First-principles data

We ran r2SCAN on monoclinic copper tantalum oxide (CuTaO$_{3}$) (C2/m) and found that its net spin moment is 0.00 Bohr magnetons per atom.
We ran r2SCAN on tetragonal Hf-Ni compound HfNi$_{2}$ (I4/mmm) and found that its V/N is 13.8 Å^3/atom. Experiment gives HfNi2 (Fd-3m) a volume of 13.72 Å³/atom (diffraction).
We ran r2SCAN+rVV10 on monoclinic indium aluminum telluride (InAlTe$_{3}$) (Cc) and found that its shear modulus G is 16 GPa and its E-modulus is 39 GPa.
We ran r2SCAN on the (111) surface of BaScCl5 (C2/c) (remark: perhaps lowered by a distortion) and found that its γ$_{surf}$ is 0.10 J m-2.
We ran HSE06 on orthorhombic HgCdSbBr (Pmma) and found that its calculated band gap is 1.51 eV.
When rhombohedral titanium mercury carbide (Ti$_{5}$Hg$_{2}$C$_{3}$) (R-3m) is calculated with r2SCAN, the D$_{calc}$ is 8.14 g/cm3, the energy relative to competing phases is -14 meV/atom, the E$_{coh}$ per atom is 5.48 eV atom⁻¹ and the density of states at the Fermi energy is 0.37 per eV per atom.
We ran r2SCAN on monoclinic copper cadmium gallium sulfide (CuCd$_{2}$GaS$_{4}$) (Cm) and found that its net spin moment is 0.00 Bohr magnetons per atom.
We ran the study of a defect (r2SCAN, against HSE06's band edges) on sulfur at an interstitial site in monoclinic tin niobium oxide (SnNbO$_{4}$) (Cm) and found that its defect formation energy (DFE) with E$_{F}$ at the center of the band gap, under defect-favoring growth conditions is 1.84 eV and its interstitial E$_{f}$ at E$_{F}$ = E$_{g}$/2 (elemental chemical potential) is 1.36 eV.
We ran r2SCAN on the (100) surface of Ho2CdGe2 (P4/mbm) and found that its workfunction is 4.08 eV.
When tetragonal beryllium zinc tin arsenide (BeZnSn$_{2}$As$_{4}$) (I-4) is calculated with the study of doping limits (r2SCAN, against HSE06's band edges), the depth of the n-type pinning level below the bottom of the conduction band is 0.047 eV and the p-type dopability limit above the valence band edge is -0.27 eV.
We ran r2SCAN on trigonal barium nickel tantalate (P-3m1) and found that its D$_{calc}$ is 7.98 g/cm3, its energy relative to competing phases is -49 meV/atom and its E$_{coh}$ per atom is 6.54 eV atom⁻¹. In the lab, it shows a density of 8.017 g/cm³ (1:2 ordered hexagonal perovskite, theoretical density from lattice parameters).
We ran r2SCAN+rVV10 on the (001) facet of stannite-type Cu$_{2}$HgGeTe$_{4}$ and found that its γ$_{surf}$ is 0.46 J m-2.
When the (0001) facet of γ-indium(III) sulfide (P-3m1) is calculated with r2SCAN+rVV10, the E$_{vac}$ − E$_{VBM}$ is 7.13 eV.
We ran r2SCAN on the (11-20) facet of hexagonal barium molybdenum nitride (Ba$_{3}$MoN$_{3}$) (P6$_{3}$/m) and found that its γ$_{surf}$ is 0.64 J m-2.
When the (11-1) facet of monoclinic lanthanum copper selenide (LaCuSe$_{2}$) (P2$_{1}$/c) is calculated with r2SCAN, the γ$_{surf}$ is 0.40 J m-2.
When orthorhombic rubidium gallium oxide (RbGaO$_{2}$) (Pbca) is calculated with r2SCAN, the elongation ratio of the Wulff shape is 1.05, the flatness of the minimum-surface-energy crystal shape is 1.09, the surface area fraction of the dominant form on the equilibrium crystal shape is 44 %, the surface energy weighted by Wulff facet area fractions is 0.895 J m-2, the formation energy of a 5 nm nanoparticle is -1.893 eV atom⁻¹ and the degree of sphericity of the equilibrium crystal habit is 0.90.
We ran r2SCAN on FeCuGa (P4/nmm) and found that its formation energy is -0.07 eV atom⁻¹.
We ran r2SCAN+rVV10 on rhombohedral scandium gallium oxide (Sc$_{3}$GaO$_{6}$) (R-3) and found that its shear modulus G is 86 GPa and its E-modulus is 225 GPa.
When the (130) facet of orthorhombic cesium manganese sulfide (Cs$_{2}$MnS$_{2}$) (Ibam) is calculated with r2SCAN, the γ$_{surf}$ is 0.19 J m-2.
When tetragonal zirconium vanadium silicide (ZrVSi) (P4/nmm) (no spin) is calculated with r2SCAN, the formation energy is -0.81 eV atom⁻¹.
When the (201) facet of orthorhombic calcium aluminum germanide (Ca$_{3}$Al$_{2}$Ge$_{3}$) (Pnma) is calculated with r2SCAN, the γ$_{surf}$ is 0.91 J m-2.
When CaCuIn3 (Pnma) is calculated with r2SCAN, the net spin moment is 0.00 Bohr magnetons per atom.
We ran HSE06 on monoclinic CuGaOS (P2$_{1}$/c) and found that its formation energy is -1.08 eV atom⁻¹.
We ran r2SCAN on tetragonal Ru-Ir compound RuIr$_{4}$ (I4/m) and found that its D$_{calc}$ is 20.57 g/cm3, its energy relative to competing phases is 8 meV/atom, its E$_{coh}$ per atom is 6.97 eV atom⁻¹ and its density of states at the Fermi energy is 0.83 per eV per atom.